Experiment gives Li2ZrO3 (C2/c) a smallest direct gap of 5.5 eV (powder, UV-vis diffuse reflectance). Li2ZrO3 (Cmmm) was studied in MVS, where its calculated smallest direct gap equals 4.876 eV. the CsS2Sc(11-20) surface (R3m) (9.6 Å film) was studied in HISS, where its calculated smallest direct gap equals 3.353 eV. the AuInTe2(100) surface (P2_1) (13.7 Å film) was studied in hybrid DFT (HSE06), where its calculated smallest direct gap equals 1.181 eV. Within DFT (PBEsol), the (11-20) surface of Ga2Al3P5 (R3m) (7.7 Å film) is found to have a calculated smallest direct gap of 1.469 eV. the pyrite-type N2Pd(001) surface (9.7 Å film) was studied in hybrid DFT (HSE06), where its calculated smallest direct gap equals 0.158 eV. When CuOSeY (P4/nmm) is measured, the optical gap is 2.58 eV (polycrystal, bulk sample). Within DFT (r2SCAN), CuOSeY (P4/nmm) is found to have a calculated smallest direct gap of 1.767 eV. Within DFT (PBEsol), the CuK2NbS4(100) surface (Fddd) (5.5 Å film) is found to have a calculated smallest direct gap of 0.320 eV. Within DFT (r2SCAN), the AsNaO4Zn(100) surface (I-4) (10.2 Å film) is found to have a calculated smallest direct gap of 3.222 eV. The (11-20) surface of CuPt-ordered In2PAs (R3m) (8.5 Å film) was studied in HSE06@PBE, where its calculated smallest direct gap equals 1.602 eV. When As3In5P2 (alloy, F-43m) is measured, the band gap is 0.79 eV (film, 77 K, photoluminescence). Within hybrid DFT (HSE06), the As3In5P2(100) surface (I-4m2) (4.2 Å film) is found to have a calculated smallest direct gap of 2.236 eV. the Cu2GeHgSSe3(010) surface (Cm) (4.0 Å film) was studied in hybrid DFT (HSE06), where its calculated smallest direct gap equals 2.148 eV. The (010) surface of MgPb3S3Se (Cm) (6.1 Å film) was studied in hybrid DFT (HSE06), where its calculated smallest direct gap equals 1.198 eV. Within DFT-LDA, the (010) surface of Na2TlAs (P21/m) (4.5 Å film) is found to have a calculated smallest direct gap of 0.605 eV. Rb2TeO2F4 (I4/m) was studied in hybrid DFT (HSE06), where its calculated smallest direct gap equals 5.417 eV. Within hybrid DFT (HSE06), the AgS2Y(11-20) surface (P3m1) (8.0 Å film) is found to have a calculated smallest direct gap of 3.398 eV. Within DFT-LDA, the (110) surface of HfZrO4 (I41/amd) (7.1 Å film) is found to have a calculated smallest direct gap of 3.201 eV. Mo2S6W (Cm) was studied in GW (G₀W₀@r2SCAN), where its calculated smallest direct gap equals 1.417 eV. F6PdSr (R-3m) was studied in WC, where its calculated smallest direct gap equals 2.171 eV. A (010)-oriented slab of O6SrTa2 (about 8 Å thick (on the ordered crystal's own axes), with V for the outermost Ta) was studied in optPBE-vdW, where its calculated smallest direct gap equals 2.557 eV. A (110)-oriented slab of CsS3Sn (about 7 Å thick, with Se for the outermost S) was studied in HISS, where its calculated smallest direct gap equals 3.396 eV. Li2PbF6 (P-31m) was studied in hybrid DFT (HSE06), where its calculated smallest direct gap equals 5.341 eV. Mo3S6Se4W2 (Cm) was studied in HISS+SOC, where its calculated smallest direct gap equals 1.978 eV and its hole mass (harmonic mean over directions) equals 0.682 m_e. the AlGaIn2Se6(010) surface (C2/c) (8.2 Å film) was studied in HSEsol, where its calculated smallest direct gap equals 1.291 eV. When InAs0.50Sb0.50 (alloy, zinc blende, F-43m) is measured, the band gap is 0.11 eV (film, 5 K, magneto-infrared transmission). AsIn2Sb (I-42d) was studied in hybrid DFT (HSE06), where its calculated smallest direct gap equals 0.246 eV.